Within MACE-MPA-0 (machine-learned potential), N substituting for O in CaOF (C2/m) (1 in 8) is found to have a substitution energy E$_{sub}$ of 2.98 eV.

the calcium gallium phosphide Ca$_{3}$Ga$_{2}$P$_{4}$ (#15) was studied in DFT (LDA) (remark: doubtful: it includes the strain energy of another functional's geometry), where its E$_{form}$ equals -0.91 eV per atom.

Within DFT-HSE06, a Pd atom occupying a Rh lattice site (Pd$_{\mathrm{Rh}}$) in BaRh$_{2}$In$_{9}$ intermetallic (#191) (site fraction 1/4) is found to have a substitution energy E$_{sub}$ of 0.51 eV.

Within DFT-r2SCAN, a Cd atom occupying a Ta lattice site (Cd$_{\mathrm{Ta}}$) in fergusonite YTaO$_{4}$ (#15) (site fraction 1/4) is found to have a substitution energy E$_{sub}$ of 12.42 eV.

Within WC, the calcium chromium boride CaCr$_{2}$B$_{6}$ (#71) is found to have a D(E) averaged from about 0.4 eV below to about 0.4 eV above E$_{F}$ of 0.430 states/eV per atom.

The (001) facet of yttrium hafnium nitride Y$_{2}$HfN$_{3}$ (#139) (14.1 Å thick film) was studied in DFT-PBEsol, where its electron work function equals 1.61 eV.

Within rev-vdW-DF2, Bi substituting for Sn in Hf4NiSn (P4/mcc) (1 in 4) (remark: doubtful: it includes the strain energy of another functional's geometry) is found to have a substitution energy E$_{sub}$ of 0.73 eV.

Within r2SCAN+D4, a neutral Ca vacancy in CaCu2In (Pmma) (32-atom cell) is found to have a D(E) averaged from about 0.4 eV below to about 0.4 eV above E$_{F}$ of 0.386 states/eV per atom.

Within SG4, MgCu$_{4}$In intermetallic (#216) is found to have a D(E) averaged from about 0.4 eV below to about 0.4 eV above E$_{F}$ of 0.395 states/eV per atom.

Within vdW-DF-cx, a neutral vacancy on the O sublattice (V$_{\mathrm{O}}$) (site 3 of 3) in cadmium zinc oxide CdZn$_{5}$O$_{6}$ (#157) (relative to the pure elements, supercell of 36 atoms) (remark: doubtful: it includes the strain energy of another functional's geometry) is found to have an E$_{form}$ of 4.07 eV.

Au$_{3}$Al$_{3}$SeS$_{5}$ (#8) was studied in DFT-HSE06, where its E$_{form}$ equals -0.81 eV per atom.

Bi substituting for Se (site 4 of 4) in Pt4SSe4Te3 (P1) (1 in 8) was studied in rVV10, where its lattice parameter along the a axis equals 3.942 Å, its cell parameter along the b axis equals 6.785 Å, its lattice parameter c equals 11.46 Å, its average nearest-neighbor distance at the 3-coordinate dopant site equals 2.797 Å and its relative change in volume per atom equals 1.360 %.

CaCoTeO$_{5}$ (#15) was studied in PBEsol+DMFT, where its maximum PM-phase persistent d-shell moment equals 2.847 μB and its largest instantaneous d-electron local moment equals 2.877 μB.

An Ag atom occupying a Mg lattice site (Ag$_{\mathrm{Mg}}$) in magnesium tin oxide Mg$_{6}$SnO$_{8}$ (#225) (site fraction 1/24) was studied in DFT-HSE06, where its calculated largest gap near E$_{F}$ equals 2.678 eV, its calculated energy gap between occupied and unoccupied states equals 1.819 eV, its total magnetization of the cell equals 1 μB and its maximum local spin moment equals 0.522 μB.

Within DFT-PBEsol, neutral antisite Cu on the Ga sublattice (Cu$_{\mathrm{Ga}}$) in AuCu$_{5}$Ga$_{2}$ intermetallic (#139) (relative to the pure elements, supercell of 32 atoms) is found to have an E$_{form}$ of 0.35 eV.

The (100) facet of HfNi$_{2}$Cu intermetallic (#139) (3.8 Å thick film) was studied in DFT-r2SCAN, where its calculated band gap E$_{g}$ equals 0.00 eV.

Within N12, the (100) facet of Pt$_{2}$Ni intermetallic (#139) (6.8 Å thick film) is found to have a D(E) averaged from about 0.2 eV below to about 0.2 eV above E$_{F}$ of 1.760 states/eV per atom, a near-E$_{F}$ spin polarization of -36.46 % and a maximum local spin moment of 0.798 μB.

the zirconium lead selenide Zr$_{5}$Pb$_{3}$Se (#193) was studied in DFT-HSE06, where its D(E) averaged from about 0.4 eV below to about 0.4 eV above E$_{F}$ equals 0.362 states/eV per atom.

Within r2SCAN+D3(BJ)-ATM, the (001) surface plane of NaScGe₂O₆ pyroxene (d_slab = 10.7 Å) is found to have a calculated minimum direct band gap of 2.297 eV.

the Hf$_{2}$ZrC$_{2}$N(11-20) surface (#156) (9.8 Å thick film) was studied in rVV10, where its D(E) averaged from about 0.2 eV below to about 0.2 eV above E$_{F}$ equals 0.338 states/eV per atom.

Within DFT-r2SCAN, Sc$_{5}$GeTe$_{4}$ (#87) is found to have an E$_{form}$ of -1.29 eV per atom.

Within DFT (LDA), the molybdenum tin sulfide MoSn$_{4}$S$_{10}$ (#12) is found to have a net spin moment of 0.05 Bohr magnetons per atom.

Measurements on bulk ZrNi2Ga (Fm-3m) find a band gap of 0 eV (a metal, no gap). Within DFT-HSE06, the Heusler ZrNi$_{2}$Ga(110) surface (8.5 Å thick film) is found to have a calculated band gap E$_{g}$ of 0.00 eV.

Within r2SCAN+SOC, a neutral C interstitial in MgPt2Ga (P63/mmc) (32-atom cell) is found to have a D(E) averaged from about 0.4 eV below to about 0.4 eV above E$_{F}$ of 0.325 states/eV per atom.